Crystal & Symmetry & System & expt. & Functional & Remark & Result \\
\hline
orthorhombic AgCNS & - & - & AgCNS (C2/c): band gap 3.4 eV (powder, nanostructure, diffuse reflectance) & HISS+SOC & - & theoretical widest gap near the Fermi level 3.992 eV; theoretical gap between filled and empty levels 3.992 eV \\
ilmenite-type NiTiO3 & - & Lu_Ti, substituted fraction x = 1/8 & - & MN15 & not the ground state & theoretical widest gap near the Fermi level 3.283 eV; theoretical gap between filled and empty levels 0.000 eV; net spin moment of the cell 15 μB; largest spin moment on one atom 1.669 μB \\
CsC & #157 & neutral V_Cs (site 2 of 2), calculated in a cell of 36 atoms & - & DFT (LDA) & - & theoretical widest gap near the Fermi level 2.719 eV; theoretical gap between filled and empty levels 0.000 eV \\
α-cristobalite GeO2 & P41212 & Te substituting for Ge, 1 in 8 & undoped GeO2 (rutile, P42/mnm): band gap 4.68 eV (10 K, optical absorption) & HISS & - & theoretical widest gap near the Fermi level 5.168 eV; theoretical gap between filled and empty levels 5.168 eV \\
PbCd3SeTe3 & #25 & neutral V_Pb, calculated in a cell of 32 atoms & - & DD-r2SCANH & - & theoretical widest gap near the Fermi level 1.732 eV; theoretical gap between filled and empty levels 1.732 eV \\
CdS & #160 & neutral V_Cd (site 2 of 3), calculated in a cell of 24 atoms & undoped CdS (P63mc): band gap 2.42 eV & OFR2 & doubtful: the moment doesn't fit the electron count, so bands are partly filled on this k-mesh & theoretical widest gap near the Fermi level 1.163 eV; theoretical gap between filled and empty levels 0.000 eV \\
InZnBr3 & #1 & Hg_Zn (site 1 of 2), substituted fraction x = 1/6 & - & DFT-HSE06 & - & theoretical widest gap near the Fermi level 2.556 eV; theoretical gap between filled and empty levels 2.556 eV \\
RhPCl2 & - & As_P in a sheet, substituted fraction x = 1/9 & - & AM05 & - & theoretical widest gap near the Fermi level 1.763 eV; theoretical gap between filled and empty levels 1.763 eV \\
Sn3Si5 & Fmm2 & - & - & DFT-HSE06 & - & theoretical widest gap near the Fermi level 0.556 eV; theoretical gap between filled and empty levels 0.556 eV \\
H4MnPO5F & #2 & neutral V_O (site 2 of 5), calculated in a cell of 24 atoms & - & HLE17 & - & theoretical widest gap near the Fermi level 3.475 eV; theoretical gap between filled and empty levels 3.475 eV \\
Al3NP2 & P63mc & neutral Al vacancy (next to 1 N), 48-atom cell & - & DFT-HSE06 & - & theoretical widest gap near the Fermi level 0.378 eV; theoretical gap between filled and empty levels 0.000 eV \\
perovskite CrMn2SbO6 & - & neutral V_O (site 2 of 3), calculated in a cell of 40 atoms & - & HISS & not the ground state & theoretical widest gap near the Fermi level 2.752 eV; theoretical gap between filled and empty levels 2.752 eV; net spin moment of the cell 52 μB; largest spin moment on one atom 4.425 μB \\
PdTl2F6 & #225 & Ge_Tl, substituted fraction x = 1/8 & - & DFT-r2SCAN & doubtful & theoretical widest gap near the Fermi level 0.961 eV \\
Al7P4As3 & Cm & neutral Al vacancy (site 1 of 7), 42-atom cell & - & HSE12s & - & theoretical widest gap near the Fermi level 0.818 eV; theoretical gap between filled and empty levels 0.709 eV; net spin moment of the cell 3 μB; largest spin moment on one atom 0.303 μB \\
ordered K0.4Li0.6I & #12 & Zn_Li (4-fold site), substituted fraction x = 1/9 & - & r2SCAN+rVV10 & - & theoretical widest gap near the Fermi level 2.388 eV; theoretical gap between filled and empty levels 0.753 eV \\
Ge2BiSb3Te8 & #8 & - & - & DFT-r2SCAN & - & theoretical widest gap near the Fermi level 0.266 eV; theoretical gap between filled and empty levels 0.266 eV \\
K2ThSnSe4 & #10 & neutral V_Th, calculated in a cell of 32 atoms & - & r2SCANh & - & theoretical widest gap near the Fermi level 1.443 eV; theoretical gap between filled and empty levels 1.268 eV \\
InGa6P7 & #1 & neutral In_i, calculated in a cell of 28 atoms & - & TASK & - & theoretical widest gap near the Fermi level 0.805 eV; theoretical gap between filled and empty levels 0.000 eV \\
scheelite-type ScVO4 & #88 & neutral Vac_Sc, calculated in a cell of 24 atoms & undoped ScVO4 (I41/amd): optical gap 3.49 eV (77 K, lowest band of the luminescence excitation spectrum) & DFT-r2SCAN & - & theoretical widest gap near the Fermi level 1.823 eV; theoretical gap between filled and empty levels 0.000 eV \\
La2Te3MoO12 & Pnma & - & - & HISS & - & theoretical widest gap near the Fermi level 5.524 eV; theoretical gap between filled and empty levels 5.524 eV \\
Be3Zn4Te7 & #160 & Bi_Te (site 5 of 7), 3.57% Bi substitution & - & MS1 & doubtful: the moment doesn't fit the electron count, so bands are partly filled on this k-mesh & theoretical widest gap near the Fermi level 1.860 eV; theoretical gap between filled and empty levels 0.000 eV \\
Ga5AlP4Sb2 & Pmm2 & neutral Al vacancy, 48-atom cell & - & DFT-HSE06 & - & theoretical widest gap near the Fermi level 1.089 eV; theoretical gap between filled and empty levels 0.000 eV \\
Ag5InF8 & I-4 & - & - & HSEsol & - & theoretical widest gap near the Fermi level 1.733 eV; theoretical gap between filled and empty levels 1.733 eV \\
SnTiO3 & - & neutral V_Sn in a sheet, calculated in a cell of 30 atoms & - & DFT-HSE06 & - & theoretical widest gap near the Fermi level 3.360 eV; theoretical gap between filled and empty levels 3.360 eV \\
Li2LaYTe4 & #10 & neutral Li_Y, calculated in a cell of 32 atoms & - & DFT-HSE06 & doubtful: a hybrid seldom loses a moment, so this one has probably kept a false state from its start & theoretical widest gap near the Fermi level 1.664 eV; theoretical gap between filled and empty levels 0.000 eV; net spin moment of the cell 0.000 μB; largest spin moment on one atom 0.000 μB \\
FePTe & P21/c & - & - & SOGGA11-X & - & theoretical widest gap near the Fermi level 3.360 eV; theoretical gap between filled and empty levels 3.360 eV \\
BaYAgS2Se & #63 & neutral V_Ba, calculated in a cell of 36 atoms & - & DFT-HSE06 & - & theoretical widest gap near the Fermi level 2.486 eV; theoretical gap between filled and empty levels 0.000 eV \\
Mg2Cd3ZnTe6 & #115 & neutral Cd_Mg, calculated in a cell of 24 atoms & - & DFT-HSE06 & - & theoretical widest gap near the Fermi level 1.982 eV; theoretical gap between filled and empty levels 1.982 eV \\
B1 PbS & - & Mg_Pb, substituted fraction x = 1/16 & undoped PbS (galena, Fm-3m): band gap 0.4 eV & BLYP & - & theoretical widest gap near the Fermi level 0.577 eV; theoretical gap between filled and empty levels 0.577 eV \\
ordered Sn0.0625Si0.4375Ge0.5 & #38 & neutral Sn_Si (site 3 of 4), calculated in a cell of 48 atoms & - & DFT (LDA) & - & theoretical widest gap near the Fermi level 0.486 eV; theoretical gap between filled and empty levels 0.486 eV \\
GaAl3B2P6 & #5 & - & - & r2SCAN+SOC & - & theoretical widest gap near the Fermi level 1.110 eV; theoretical gap between filled and empty levels 1.110 eV \\
MnTe & I-4m2 & Se substituting for Te, 1 in 16 & undoped MnTe (hexagonal, P63/mmc): optical gap 1.25 eV (300 K, optical absorption and reflection) & HSEsol & - & theoretical widest gap near the Fermi level 2.756 eV; theoretical gap between filled and empty levels 2.756 eV; net spin moment of the cell 0.000 μB; largest spin moment on one atom 4.572 μB \\